Simulation summary

Li2Cr3NbO8 (space group R-3m)
functional: MACE-MPA-0 (machine-learned potential)
remark: not the ground state
atomic volume: 11.0 A^3/atom

HfZrTi2N4 (space group Pmmm)
functional: MACE-MPA-0 (machine-learned potential)
atomic volume: 10.9 A^3/atom

Ba2HfVO6 (space group P4/mmm)
functional: DFT (PBE)
atomic volume: 13.6 A^3/atom

Ga5AlN6 (space group P31m)
functional: DFT (PBEsol)
atomic volume: 11.2 A^3/atom

MgTiO3 (space group P4mm)
functional: SevenNet-l3i5+D3(BJ) (machine-learned potential)
atomic volume: 12.5 A^3/atom
observed: MgTiO3 (R-3): volume = 10.25 Å³/atom (diffraction)

PbSn4Se5 (space group I4/mmm)
functional: DFT (PBEsol)
atomic volume: 26.7 A^3/atom

Sr2ScTaO6 (space group P4/mmm)
functional: DFT (PBE)
atomic volume: 13.5 A^3/atom

wurtzite AlN (space group P63mc), -0.75% biaxial strain in the (0001) plane
functional: SevenNet-l3i5 (machine-learned potential)
atomic volume: 10.5 A^3/atom
observed: unstrained AlN (P63mc): volume = 10.43 Å³/atom (diffraction)

Pr5Mn19B2C4 (space group P6/mmm)
functional: DFT (PBE)
atomic volume: 13.2 A^3/atom

NiZnSn2 (space group P-3m1), under biaxial strain of -1.5% in the (11-20) plane
functional: DFT (PBEsol)
atomic volume: 18.4 A^3/atom

WC-type NbN (space group P-6m2), +1% uniaxial strain along [1-100]
functional: DFT (r2SCAN)
atomic volume: 11.1 A^3/atom
observed: unstrained NbN (P-6m2): volume = 10.44 Å³/atom (diffraction)

D022 VAl3 (space group I4/mmm)
functional: PW91
atomic volume: 14.8 A^3/atom

Sc3BPb (space group Pm-3m)
functional: DFT (PBEsol)
atomic volume: 19.9 A^3/atom
observed: volume = 19.75 Å³/atom (diffraction)

ordered Ge0.25Si0.75O2 (space group Fmm2)
functional: DFT (r2SCAN)
atomic volume: 18.3 A^3/atom

tetragonal BaPbO3 (space group I4/mcm)
functional: DFT (PBEsol)
atomic volume: 15.6 A^3/atom
observed: BaPbO3 (C2/m): volume = 15.47 Å³/atom (diffraction)

CsSb2Se4 (space group P-1)
functional: MACE-MPA-0+D3(BJ) (machine-learned potential)
atomic volume: 30.6 A^3/atom

CuAsTe2 (space group R-3m)
functional: DFT (r2SCAN)
atomic volume: 23.1 A^3/atom

YScInN3 (space group C2/m), P = 16 GPa
functional: PET-MAD-S 1.6 (machine-learned potential)
atomic volume: 12.0 A^3/atom

HfSSe (space group P3m1), -3% [0001] uniaxial strain
functional: DFT (LDA)
atomic volume: 21.4 A^3/atom

cubic CsPbI3, P = 1 GPa
functional: DFT (PBEsol)
atomic volume: 46.6 A^3/atom
observed: CsPbI3 (Pnma) at ambient pressure: volume = 47.46 Å³/atom (295 K, diffraction)

Pb2Hf2N3F3 (space group Pmmm), P = 12 GPa
functional: r2SCAN+rVV10
atomic volume: 13.6 A^3/atom

ordered Si0.5Ge0.25Sn0.25 (space group R3m), -1% [11-20] uniaxial strain
functional: DFT (LDA)
atomic volume: 23.3 A^3/atom

HfVNb2N4 (space group P2/m), under biaxial strain of +1.6% in the (100) plane
functional: DFT (PBE)
atomic volume: 10.7 A^3/atom

GeBi2S2Te2 (space group I-4m2), P = 8 GPa
functional: DFT (LDA)
atomic volume: 25.5 A^3/atom